When Cu2CoSnS4 (I-42m) is measured, a = 5.4, c = 10.796 Å (stannite, powder XRD). We ran PBE0 on stannite CCoTS and found that its a-axis lattice constant is 5.415 Å and its length of lattice vector c is 10.875 Å. We ran r²SCAN+rVV10 on Bi1 O12 Pb3 V3 in Cc and found that its a-axis lattice constant is 10.696 Å, its lattice constant b is 15.119 Å, its length of lattice vector c is 9.259 Å and its ∠(a, c) is 125.28 °. Experiment gives In2 Li2 S6 Si1 (Cc) a = 12.074, b = 7.022, c = 12.08 Å (single crystal, 296 K, single-crystal diffraction, on the paper's own axes). When In2 Li2 S6 Si1 in Cc is calculated with r2SCAN, the a-axis lattice constant is 12.182 Å, the lattice constant b is 7.074 Å and the length of lattice vector c is 12.157 Å. When defect chalcopyrite zinc gallium selenide is calculated with rVV10, the enthalpy of formation is -0.61 eV/atom.